Computed values

Crystal, Symmetry, System, Method, Remark, Result, observed
Nb2TaCN2, P3m1, -, PET-MAD-S 1.6 (machine-learned potential), -, elastic tensor component C44 157.5 GPa; Hill-averaged Poisson ratio 0.215; longitudinal acoustic velocity (polycrystalline average) 7.096 km s⁻¹; transverse elastic wave velocity in the polycrystal 4.273 km s⁻¹; Debye temperature (elastic) 630.4 K, -
V2TaNbC4, P4/mmm, -, MACE-MPA-0 (machine-learned potential), -, elastic tensor component C44 144.3 GPa; Hill-averaged Poisson ratio 0.258; longitudinal acoustic velocity (polycrystalline average) 8.083 km s⁻¹; transverse elastic wave velocity in the polycrystal 4.615 km s⁻¹; Debye temperature (elastic) 703.0 K, -
WMoBSi, P3m1, -, PET-MAD-S 1.6 (machine-learned potential), -, elastic tensor component C44 206.5 GPa; Hill-averaged Poisson ratio 0.255; longitudinal acoustic velocity (polycrystalline average) 6.431 km s⁻¹; transverse elastic wave velocity in the polycrystal 3.686 km s⁻¹; Debye temperature (elastic) 518.4 K, -
D022 NbAl3, -, -, PET-OMAD-S (machine-learned potential), -, elastic tensor component C44 83.85 GPa; Hill-averaged Poisson ratio 0.202; longitudinal acoustic velocity (polycrystalline average) 7.037 km s⁻¹; transverse elastic wave velocity in the polycrystal 4.303 km s⁻¹; Debye temperature (elastic) 565.4 K, -
rhombohedral RbO3Cl, "R3m, #160", -, MACE-MPA-0 (machine-learned potential), doubtful: it relaxed to a cell whose proportions differ from the given one's by over 8%, elastic tensor component C44 11.31 GPa; Hill-averaged Poisson ratio 0.272; longitudinal acoustic velocity (polycrystalline average) 3.454 km s⁻¹; transverse elastic wave velocity in the polycrystal 1.933 km s⁻¹; Debye temperature (elastic) 236.3 K, -
Li, Im-3m, -, PBEsol, -, elastic tensor component C44 11.05 GPa; polarization-averaged intraband plasma energy 6.719 eV; direction-averaged ρλ 9.418 10⁻¹⁶ Ω m²; Hill-averaged Poisson ratio 0.357, "C44 10.8 GPa (single crystal), plasma energy 6.4 eV (by fitting optical data), Poisson's ratio 0.362"
cubic HfIr3, "Pm-3m, #221", -, LDA, -, elastic tensor component C44 235.7 GPa; Hill-averaged Poisson ratio 0.272; longitudinal acoustic velocity (polycrystalline average) 5.158 km s⁻¹; transverse elastic wave velocity in the polycrystal 2.888 km s⁻¹; Debye temperature (elastic) 389.0 K, -
Ta2Mo3, R-3m, -, EAM (force field), -, elastic tensor component C44 93.62 GPa; Hill-averaged Poisson ratio 0.314; longitudinal acoustic velocity (polycrystalline average) 5.260 km s⁻¹; transverse elastic wave velocity in the polycrystal 2.739 km s⁻¹; Debye temperature (elastic) 358.4 K, -
MoSiC2, P63mc, -, PET-OMat-S (machine-learned potential), -, elastic tensor component C44 58.24 GPa; Hill-averaged Poisson ratio 0.333; longitudinal acoustic velocity (polycrystalline average) 7.510 km s⁻¹; transverse elastic wave velocity in the polycrystal 3.755 km s⁻¹; Debye temperature (elastic) 553.7 K, -
ZrAu2, I4/mmm, -, CHGNet 0.3.0 (machine-learned potential), -, elastic tensor component C44 2.91 GPa; Hill-averaged Poisson ratio 0.459, -
cubic ScCu2In, "Fm-3m, #225", fixed TiCu2In cell, PBEsol, -, elastic tensor component C44 102.3 GPa; Hill-averaged Poisson ratio 0.314; longitudinal acoustic velocity (polycrystalline average) 5.443 km s⁻¹; transverse elastic wave velocity in the polycrystal 2.837 km s⁻¹; Debye temperature (elastic) 386.2 K, -
rhombohedral LiSbTe2, "R-3m, #166", -, PET-OMAD-S (machine-learned potential), -, elastic tensor component C44 26.20 GPa; Hill-averaged Poisson ratio 0.208; longitudinal acoustic velocity (polycrystalline average) 3.202 km s⁻¹; transverse elastic wave velocity in the polycrystal 1.945 km s⁻¹; Debye temperature (elastic) 212.5 K, -